Simulation summary

* Mg₃N₂ (Pmma): HSE06 calculated band gap 2.36 eV [measured: Mg3N2 (anti-bixbyite, Ia-3): band gap = 2.8 eV]
* ScPuO4 (R-3m): r2SCAN calculated band gap 1.02 eV
* Hf₁₅SnO₃₂ (P1): HSE06 calculated band gap 5.31 eV
* Ge₃SbTe₆ (P2₁/m): HSE06 calculated band gap 0.00 eV
* Ag₁₆Mg₇SnGe₈O₃₂ (I4̄): HSE06 calculated band gap 0.68 eV
* Sr7Ag8Cd(AsO4)8 (Cm): HSE06 calculated band gap 3.03 eV
* Ti5Si3 (P63/mcm): r2SCAN+rVV10 calculated band gap 0.00 eV [measured: band gap = 0 eV (metallic, no gap)]
* Hf₂Sb₃Te (Cm): r2SCAN+rVV10 calculated band gap 0.00 eV
* Ru₇B₃ (P6₃mc): LDA calculated band gap 0.00 eV [measured: band gap = 0 eV (a metal, no gap)]
* SOF₂ (P2₁/c): DD-r2SCANH calculated band gap 10.10 eV
* P₄Te₃Se₃ (Cm): HSE06 calculated band gap 0.70 eV
* (HNO3)(XeF2) (Pnma): r2SCAN+D4 calculated band gap 3.32 eV
* Cu11V6O26 (P-1): r2SCAN+U+rVV10 calculated band gap 1.81 eV [measured: Cu11V6O26 (P-1): band gap = 1.83 eV (film, spectroscopic ellipsometry)]
* Y12Co5Hg (Immm): r2SCAN calculated band gap 0.00 eV
* PrMg₅ (P6/mmm): r2SCAN (remark: 4f levels left out) calculated band gap 0.00 eV
* Sr₇CaBi₁₆O₄₈ (P3̄1m): HSE06 calculated band gap 2.91 eV